PBEsol gives a (100)-oriented film of PaSb<sub>2</sub> (protactinium diantimonide) (ca. 9 Å thick, outermost antimony exchanged for lead) a density of states within about 0.2 eV of the Fermi level of 2.000 states/eV per atom, a spin polarisation near the Fermi level of 34.93 % and a largest spin moment on one atom of 0.777 μB.
PBEsol predicts that a (010) slab of Cl<sub>4</sub>MnNa<sub>2</sub> (space group Pbam, orthorhombic) (film 5.9 angstroms in thickness) has an electron affinity of 3.32 eV.
PBE predicts that oxygen replacing nitrogen (site 1 of 4) in C<sub>2</sub>Mo<sub>3</sub>N<sub>4</sub>Ti<sub>3</sub> (space group P3m1, trigonal) (25% O-doped) has a density of states within about 0.4 eV of the Fermi level of 0.510 states/eV per atom.
PBE predicts that a (11-20) slab of Cl<sub>2</sub>CsNa (space group R-3m, rhombohedral) (film 11.1 angstroms in thickness) has a theoretical band gap of 4.16 eV.
PBEsol predicts that oxygen replacing nitrogen (site 6 of 6) in CrMo<sub>2</sub>N<sub>6</sub>Ta<sub>3</sub> (space group P3m1, trigonal) (16.7% O-doped) has a density of states within about 0.4 eV of the Fermi level of 0.476 states/eV per atom.
PBEsol gives a (11-20) slab of AsIn<sub>3</sub>Sb<sub>2</sub> (space group P3m1, trigonal) (film 4.5 angstroms in thickness) an ionization potential of 4.91 eV.
PBE+D3(BJ) gives a 2D form of SSeSn (space group Cm, monoclinic) (layer number N = 1) a hole mass (harmonic mean over directions) of 0.402 m_e.
PBE predicts that BGaP<sub>2</sub> (space group P-4m2, tetragonal) has a hole mass (harmonic mean over directions) of 0.245 m_e.
PBE predicts that a neutral molybdenum antisite on the iron site (10-fold site) in Al<sub>2</sub>C<sub>2</sub>Fe<sub>3</sub>Mo<sub>3</sub> (space group P-4m2, tetragonal) (30 atoms/cell) has a mean outward shift of the defect site's first shell of neighbours of 0.097 Å and a largest shift of a host atom of 0.103 Å.
PBE predicts that arsenic replacing silicon (site 2 of 5) in CSi<sub>5</sub> (space group P3m1, trigonal) (1 of 20 replaced) has a density of states within about 0.4 eV of the Fermi level of 0.155 states/eV per atom.
PBE gives the (11-20) surface of Li2IrReO6 (space group R-3) (5.1 Å film) an ionization potential of 4.97 eV.
PBEsol gives BrCs<sub>3</sub>I<sub>2</sub> (space group Cmmm, orthorhombic) a volume of 43.5 Å³/atom.
r²SCAN+D3(BJ) gives NbMo3Se8 (space group Pmm2) a volume of 20.8 Å³/atom.
LDA predicts that a (100)-oriented film of GaSb (gallium(III) antimonide) (ca. 11 Å thick, outermost antimony exchanged for bismuth) has a density of states within about 0.2 eV of the Fermi level of 0.338 states/eV per atom.
PBE gives a neutral gallium vacancy (next to 8 Ga, 2 Nb and 2 Ta) in Ga<sub>6</sub>NbTa (space group C2/m, monoclinic) (24 atoms/cell) a mean outward shift of the defect site's first shell of neighbours of -0.055 Å and a largest shift of a host atom of 0.128 Å.
PBE+D3(BJ) gives a 2D form of GaInSe<sub>2</sub> (space group C2/m, monoclinic) (4L) an ionization potential of 5.29 eV.
r2SCAN predicts that a (001) slab of Al<sub>4</sub>Cu (space group Immm, orthorhombic) (film 21.1 angstroms in thickness) has a work function of 3.99 eV.
RPBE predicts that MnS (manganous sulfide) (space group R-3m, rhombohedral) has a largest spin moment on one atom of 4.261 μB. In the lab, MnS (α, Fm-3m) shows an ordered moment of 5 μB (for Mn, low temperature, neutron diffraction).
rigid-ion Morse (force field) gives GeO<sub>16</sub>Si<sub>6</sub>Sn (space group C2/m, monoclinic) a volume of 8.9 Å³/atom.
PBEsol predicts that Fe2Co3Ni3 (space group Pmmm) has a density of states within about 0.4 eV of the Fermi level of 0.888 states/eV per atom, a spin polarisation near the Fermi level of -41.87 % and a largest spin moment on one atom of 2.652 μB.
PW91 predicts that a neutral selenium antisite on the arsenic site (6-fold site) in a sheet of As<sub>2</sub>Se<sub>3</sub> (diarsenic triselenide) (30 atoms/cell) has a work function of 4.20 eV.
PET-MAD-S 1.6+D3(BJ) (machine-learned potential) predicts that SbBr3 (space group C2/m) has a volume of 33.4 Å³/atom. Measurements on SbBr3 (P212121) find a volume of 34.39 Å³/atom (diffraction).
HSE06 gives NiCO3 (space group R-3c) (remark: not the ground state) a theoretical band gap of 4.80 eV.
r2SCAN gives a (11-20) slab of CoO<sub>2</sub>Pt delafossite (film 5.6 angstroms in thickness) a work function of 4.96 eV.
PBE gives C<sub>2</sub>HfTa (space group R-3m, rhombohedral) a theoretical band gap of 0.00 eV.
PBEsol predicts that a (11-20) slab of F<sub>2</sub>NaTl (space group R-3m, rhombohedral) (film 7.0 angstroms in thickness) has an ionization potential of 5.39 eV.
PBEsol gives the (11-20) surface of TiP-type HfAs (space group P63/mmc) (7.5 Å film) a surface energy of 1.60 J/m2.
PW91 gives As substituting for Si in CsCl-type RuSi (space group Pm-3m) (1 in 16) (remark: doubtful: it includes the strain energy of another functional's geometry) a substitution energy of 1.57 eV.
HSE06@PBE gives a (001)-oriented film of Ba<sub>2</sub>SnO<sub>4</sub> (dibarium stannate) (thickness t ≈ 13 Å) an ionization potential of 5.01 eV.
PBE predicts that Cd4SSeTe2 (space group Pmm2, orthorhombic) has a volume of 31.9 Å³/atom.
revPBE+D3(BJ) predicts that the (110) surface of LiAg2Cd (space group Fm-3m) (4.7 Å film) (remark: doubtful: it includes the strain energy of another functional's geometry) has a surface energy of 1.26 J/m2.
PBE predicts that a neutral silver vacancy (site 3 of 3) in Ag<sub>2</sub>Mg (space group C2/m, monoclinic) (36 atoms/cell) has a mean outward shift of the defect site's first shell of neighbours of -0.036 Å and a largest shift of a host atom of 0.098 Å.